First-principles data

PBEsol run on ordered Hf0.25Zr0.25Ti0.5N (P4mm, tetragonal) finished: calculated band gap = 0.0 eV
HSE06 run on intermetallic Ca4Pt3 (R-3m, rhombohedral), (10-11) face, d_slab = 12.4 Å finished: calculated band gap = 0.0 eV
LDA run on CaPtAs (calcium platinum arsenide) (P-6m2, hexagonal), (11-20) face, d_slab = 10.5 Å finished: calculated band gap = 0.0 eV [measured: bulk CaPtAs (I41md): band gap 0 eV (a metal, no gap)]
HSE12 run on intermetallic Pd3Bi (Pmma, orthorhombic), (100) face, d_slab = 11.7 Å finished: calculated band gap = 0.0 eV
HSE12s+SOC run on ZrIrSb (zirconium iridium antimonide) (P-42m, tetragonal) finished: calculated band gap = 0.0 eV [measured: ZrIrSb (F-43m): optical gap 1.9 eV (diffuse reflectance)]
HSE06 run on CsLi3Ta2Nb2S12 (C2/m) finished: calculated band gap = 0.4 eV
PBEsol run on intermetallic LaIrZn (P-6m2, hexagonal), (11-20) face, d_slab = 10.8 Å finished: calculated band gap = 0.0 eV
HSE06 run on In2SnTeO8 (Cmmm), (010) surface, 10.5 Å film finished: calculated band gap = 2.8 eV
PBEsol run on Fe5Al4Si (iron aluminum silicide) (P4/mmm, tetragonal), (110) face, d_slab = 6.0 Å finished: calculated band gap = 0.0 eV
HSE06 run on V4AuC2S (P-6m2), (11-20) surface, 7.5 Å film finished: calculated band gap = 0.0 eV
r2SCAN run on HgZnS2, (100) film, about 10 Å thick (on the ordered crystal's own axes), with Te for the outermost S finished: calculated band gap = 1.6 eV
HSE06 run on BaBePH (P3m1, trigonal), (11-20) face, d_slab = 17.9 Å finished: calculated band gap = 2.1 eV
HISS run on Ti4CO (I4_1md, tetragonal), (110) face, d_slab = 9.9 Å finished: calculated band gap = 0.0 eV
HSE12 run on SrInAlTe4 (P4/nbm), (100) surface, 8.2 Å film finished: calculated band gap = 2.5 eV
r²SCAN+rVV10 run on intermetallic Sr6Pt2Au (P-31m, trigonal), (10-10) face, d_slab = 12.9 Å finished: calculated band gap = 0.0 eV
revTPSS run on AgCdHgBSe4 (I-4) finished: calculated band gap = 0.2 eV
r2SCAN run on LaYNiCu (Amm2), (010) surface, 11.3 Å film finished: calculated band gap = 0.0 eV
HSE12 run on SrInP (strontium indium phosphide) (P4/nmm, tetragonal), (110) face, d_slab = 9.1 Å finished: calculated band gap = 0.0 eV
r2SCAN run on FeTlO3 (iron thallium oxide) (R-3, rhombohedral) (remark: not the ground state) finished: calculated band gap = 0.0 eV
PBEsol run on intermetallic NbAu8 (I4/mmm, tetragonal) finished: calculated band gap = 0.0 eV
HSE06 run on intermetallic ZrTiAg (P4/nmm, tetragonal), (001) face, d_slab = 9.3 Å finished: calculated band gap = 0.0 eV
SOGGA run on intermetallic Ru3RhAl4 (P4/mmm, tetragonal) finished: calculated band gap = 0.0 eV
r2SCAN run on intermetallic Ta5VPt2 (P-4m2, tetragonal) finished: calculated band gap = 0.0 eV
HSE06 run on TaVN (tantalum vanadium nitride) (P3m1, trigonal) finished: calculated band gap = 0.0 eV
vdW-DF run on Zr3S2Se4 (C2/m, monoclinic), 2D form, 1 monolayer finished: calculated band gap = 0.7 eV
HISS run on CuNbO3 (copper niobium oxide) (P-1, triclinic), (010) face, d_slab = 4.5 Å finished: calculated band gap = 2.9 eV [measured: bulk CuNbO3 (monoclinic, C2/m): band gap 2.0 eV]
PBEsol run on CaHfNi2 (P4/mmm), (110) surface, 4.5 Å film finished: calculated band gap = 0.0 eV
HSEsol run on rock-salt zirconium(III) nitride finished: calculated band gap = 0.0 eV [measured: band gap 0 eV (NaCl type, a metal, no gap)]
HISS run on NbMoS2Se2 (C2/m, monoclinic), 2D form, 1 monolayer finished: calculated band gap = 0.0 eV
HSE06 run on CsRb3OBr2 (Immm, orthorhombic) finished: calculated band gap = 1.4 eV
PBEsol run on NaP (P212121), (001) surface, 5.0 Å film finished: calculated band gap = 1.3 eV
Hartree-Fock run on CdGeAs2 (cadmium germanium diarsenide) (Fdd2, orthorhombic) finished: calculated band gap = 6.3 eV [measured: CdGeAs2 (phase not stated): band gap 0.53 eV (crystalline state, from electrical measurements)]